| Formula | Space group | System | experiment | Functional | Remark | Result |
|---|---|---|---|---|---|---|
| Zn₄S₂SeTe | No. 6 | [100] axis strained uniaxially by -0.8% | - | Stillinger-Weber (force field) | - | V/N 22.8 A^3/atom |
| c-zirconium oxide | - | - | ZrO2 (cubic, Fm-3m): bulk modulus 239 GPa (film, nanostructure, nanocrystalline, 5-10 nm grains, stabilizer-free, derived from indentation, nanoindentation) | PBEsol | - | bulk modulus 254 GPa |
| TiWAu | No. 164 | - | - | HSE06 | - | average DOS within approximately ±0.2 eV of the Fermi level 0.617 states/eV per atom |
| SnGeS₂ | No. 6 | - | - | r2SCAN+rVV10 | - | min. optical phonon freq. at Γ (imag. as negative) 80.24 cm^-1; orientation-averaged phonon thermal conductivity at 300 K 2.719 W m⁻¹ K⁻¹; Tr(κL)/3 at 300 K with zero isotopic mass variance 2.768 W m⁻¹ K⁻¹ |
| VPt | P4/mmm | -2% biaxial strain in the (001) plane | unstrained VPt (P4/mmm): volume 14.08 Å³/atom (diffraction) | WC | - | V/N 13.5 A^3/atom |
| Cs₄Zn₄AsP₃ | No. 44 | - | - | PBEsol | - | bulk modulus 37 GPa |
| InGaN₂ | No. 166 | biaxial ε∥ = +1.6%, (101̄0) plane | - | r2SCAN | - | εzz (z normal to the (101̄0) plane) -1.117 % |
| Ga₃AlAs₄ | No. 156 | - | - | HSE06 | - | V/N 22.9 A^3/atom |
| VPtSSe₃ | No. 6 | - | - | r2SCAN+D3(BJ) | - | net magnetization 0.17 μB/atom |
| RuPtZnAl | No. 216 | - | - | MACE-MPA-0 (machine-learned potential) | - | bulk modulus 204 GPa |
| MnGa | No. 63 | - | - | HSE06 | - | V/N 16.1 A^3/atom |
| TiNb2Ru3 | P4/mmm | - | - | PET-OMat-S (machine-learned potential) | - | Hill-averaged shear modulus GH 68.97 GPa; E_VRH 187.3 GPa; elastic constant C11 325.7 GPa; elastic constant C12 153.3 GPa; elastic constant C13 182.1 GPa; elastic constant C33 289.0 GPa |
| Na₂PbHgCl₆ | No. 146 | - | - | PBEsol | - | E_f -1.28 eV/atom |
| NaCdIrH₆ | No. 216 | - | - | N12 | - | E_f -0.08 eV/atom |
| Al₈P₇As | No. 160 | - | - | PET-OMAD-S (machine-learned potential) | - | bulk modulus 81 GPa |
| NbPt | No. 51 | - | - | PET-OMAD-S (machine-learned potential) | - | V/N 15.9 A^3/atom |
| Rh4Au | I4/m | - | - | PBEsol | - | theoretical electronic band gap 0.00 eV |
| Cu2ZnSnS4 | I-4 | +1% uniaxial strain along [001] | - | HSE06 | - | theoretical direct gap Eg,dir 1.440 eV; energy relative to the unstrained structure 0.334 meV/atom; axial stress under uniaxial loading (tensile positive) 0.530 GPa |
| HfMo₂Si₂C₅ | No. 160 | - | - | PET-OMat-S (machine-learned potential) | - | elastic constant C44 20.87 GPa; polycrystalline Poisson's ratio ν (Hill average) 0.375; aggregate compressional wave velocity VP 6.287 km/s; polycrystalline transverse sound velocity 2.810 km/s; elastic Debye temperature θD 406.1 K |
| RbLiPtF₆ | No. 149 | - | - | rev-vdW-DF2 | - | theoretical direct gap Eg,dir 2.885 eV |
| Pd₆GeSi₂ | No. 174 | - | - | PBEsol | - | theoretical electronic band gap 0.00 eV |
| white tin (elemental tin) | - | [100] axis strained uniaxially by +1.5% | unstrained Sn (β-Sn, I41/amd): highest zone-centre phonon 132.5 cm⁻¹ (Γ5 mode, neutron scattering) | HSE06 | without LO-TO splitting | top zone-centre optical mode 128 cm^-1 |
| magnesium hafnate | No. 148 | - | - | PBEsol | doubtful | hole eff. mass (directional harmonic avg.) 2.104 m0 |
| Ga₂Al₃Sb₅ | No. 44 | - | - | LDA | - | theoretical electronic band gap 0.83 eV |